compound	symmetry	system	expt.	functional	mean atomic volume [Å³/atom]
Sc5In3N8	Pmm2	-	-	PET-OMat-S (machine-learned potential)	12.1
K3TaNb2O9	Cmmm	uniaxially strained by +0.5% along [010]	-	PBEsol	12.7
trigonal Se	P3_221	ε_biax = +1% in the (0001) plane	unstrained Se (P3121): volume = 26.10 Å³/atom (diffraction)	vdW-DF-cx	25.7
chalcopyrite AgGaS2	I-42d	relaxed from I-42d	volume = 21.30 Å³/atom (diffraction)	WC	21.2